First-principles data

## ZnSn2CdO4 [Pmm2]
MACE-MPA-0 (machine-learned potential) results
remark: doubtful: it relaxed to a cell whose proportions differ from the given one's by over 8%; without LO-TO splitting
top optical phonon: 515 cm⁻¹

## Na2HCl [P4/mbm]
PET-OMAD-S (machine-learned potential) results
remark: without LO-TO splitting
top optical phonon: 790 cm⁻¹

## Ga2Sc8YLaN12 [C2/m]
PET-OMat-S (machine-learned potential) results
remark: without LO-TO splitting
top optical phonon: 715 cm⁻¹

## 4H-Ge [P63/mmc], -4.5% biaxial strain in the (0001) plane
Tersoff (force field) results
remark: without LO-TO splitting
top optical phonon: 369 cm⁻¹
experiment: Ge (Fd-3m): highest zone-centre phonon = 300 cm⁻¹ (at room temperature, by Raman spectroscopy, on intrinsic Ge)

## Al3Te4 [Fd-3m], on the lattice of In3Te4
PET-MAD-S 1.6 (machine-learned potential) results
remark: without LO-TO splitting
top optical phonon: 249 cm⁻¹

## HgInGaTe4 [I-4], +2.25% biaxial strain in the (001) plane, other dimensions held
DFT (PBE) results
remark: without LO-TO splitting
top optical phonon: 188 cm⁻¹

## SiH [P-3m1], -2% biaxial strain in the (0001) plane
PET-MAD-S 1.6+D3(BJ) (machine-learned potential) results
remark: without LO-TO splitting
top optical phonon: 2198 cm⁻¹

## Cd3Ni4Ge3 [P2/m]
DFT (PBEsol) results
remark: without LO-TO splitting
top optical phonon: 330 cm⁻¹